{"formula": "Cu2Mg2Ba3As4", "sg": "P-3m1, No. 164", "case": "+2% strain along [11-20], no Poisson relaxation", "xc": "B1WC", "remark": "doubtful: the step to a band edge, which was taken from another method's bands, may not hold here", "computed electronic band gap [eV]": 1.0}
{"formula": "antiperovskite tetramanganese nitride", "xc": "hybrid DFT (HSE06)", "atomic volume [A^3/atom]": 13, "experiment": "volume 11.57 Å³/atom (diffraction)"}